DFT results

Crystal  Symmetry  System  Method  Remark  Result  experiment
MgCdGe2P4  #82  -  r2SCAN  -  bulk modulus K 73 GPa  -
Li2BiInS4  #13  -  r2SCAN  -  calculated density 4.77 g cm⁻³; formation energy ΔEcp relative to the most competing phases 53 meV/atom; energy of cohesion 3.40 eV/atom  -
TlPbCuGeO4  #14  temperature: 300  HSE06  -  phonon thermal conductivity in the direction of highest conductivity at 300 K from HSE06 Boltzmann transport calculations 0.59 W/mK; HSE06-BTE average κ_lat at 300 K with no isotope scattering 0.42 W/mK; four-phonon scattering fraction for heat-carrying phonons at 300 K (BTE, HSE06) 32.0 %; mean free path above which phonons carry half of the heat at 300 K (Boltzmann transport, HSE06) 3.2 nm; 300 K lattice thermal conductivity (LTC) along a from the Peierls–Boltzmann equation using HSE06 0.48 W/mK; bb component of the lattice thermal conductivity tensor at 300 K (BTE with HSE06 force constants) 0.41 W/mK  -
CoGa4Al  #140  -  r2SCAN  -  bulk modulus K 101 GPa  -
MgHgZn2Se4  #121  -  HSE06  -  calculated direct band gap 1.98 eV  -
zirconium difluoride (ZrF2)  #194  -  HSE06  -  calculated E_gap 2.44 eV  -
Na4Sn2Sb2IBr  #160  (0001) surface plane  r²SCAN+rVV10  -  surface energy per unit area 0.43 J/m^2  -
LiMgGa10O16  #20  compare: mixture  PBEsol against the same mixture relaxed again  -  PBEsol energy relative to the mixture of competing phases 27 meV/atom  -
KAlSnSb2  #156  temperature: 300, bands: hse06, carriers: electrons, doping: 19  strained cells' levels (r²SCAN, without spin-orbit coupling)  -  conduction-band deformation potential 1.2 eV  -
Ti4VC5  #12  -  r2SCAN  -  clean-limit λL (r2SCAN, SOC-corrected where applicable) 58 nm; clean-limit coherence length (r2SCAN, with any SOC correction) 701 nm; electron–phonon coupling constant times mean square phonon energy (r2SCAN, including any spin–orbit correction) 1044 meV²; logarithmic average phonon frequency ω_log 40.2 meV  -
Hf4Be4AlGe3  #187  -  PBEsol  -  bulk modulus K 138 GPa  -
bismuth indate (BiInO3)  #161  temperature: 300  r2SCAN  -  κL,c(300 K) from DFT (r2SCAN) + phonon BTE 4.09 W/mK  -
AgIn5Se8  #111  -  PBEsol, with the gap widened to HSE06's  -  electronic dielectric constant with a scissor shift to the HSE06 band gap 7.1; static dielectric constant with the band gap corrected to the HSE06 value 10.9  -
BiSc4Si2O4  #139  -  r2SCAN  -  average volume per atom 16.0 Å³ per atom  -
CaSc2Hf3Co4Bi4Te2  P3m1  -  r2SCAN  -  bulk modulus K 88 GPa  -
O'3-sodium nickel oxide  -  temperature: 300  Boltzmann equation in r²SCAN+U  -  mode-averaged phonon linewidth normalized by frequency at 300 K in r2SCAN with a Hubbard U correction 1.6 %; κC/(κP + κC) at T = 300 K (r2SCAN+U phonon BTE) 1.24 %  -
Hg2MnTe3  #44  -  r2SCAN  -  highest magnetic moment on any atom 4.35 μ_B; magnetic polarization J 0.00 T; energy change from FM to the most stable non-FM ordering -31 meV per magnetic atom  -
FeSeS  #61  -  r²SCAN+rVV10  -  average volume per atom 14.6 Å³ per atom  -
vanadium dioxide (VO2)  #61  temperature: 300  r²SCAN+U  without scattering by spins  lattice thermal conductivity along the most conductive direction at 300 K (BTE, r2SCAN+U) 13.74 W/mK; average lattice thermal conductivity of the isotopically pure crystal at 300 K (BTE, r2SCAN+U) 12.61 W/mK; BTE-calculated LTC along the a axis at 300 K using r2SCAN+U 11.34 W/mK; κ_lat,b (300 K, BTE, r²SCAN+U) 13.74 W/mK; c-axis lattice thermal conductivity at 300 K from the Boltzmann transport equation with r2SCAN+U 12.60 W/mK  VO2 (P21/c): thermal conductivity = 3.5 W/(m K) (polycrystal, 99% dense, 295 K, laser flash)
MAX-phase V2GaN  -  -  r2SCAN  -  calculated density 6.53 g cm⁻³; formation energy ΔEcp relative to the most competing phases 107 meV/atom; energy of cohesion 5.01 eV/atom; Fermi-level density of states 0.25 per eV per atom  -
Zr6ON2  #58  (001) surface plane  r2SCAN  -  work function 3.04 eV  -
HfZr5Ni3  #69  -  r²SCAN, from the Fermi surface  -  mean intraband plasma frequency 2.51 eV  -
LiMg4Au3Al4O12  #12  -  r2SCAN  -  calculated Kane parameter Ep for the transition across the lowest direct bandgap 0.14 eV  -
RbKBi2O6  #123  -  r2SCAN  -  average volume per atom 15.0 Å³ per atom  -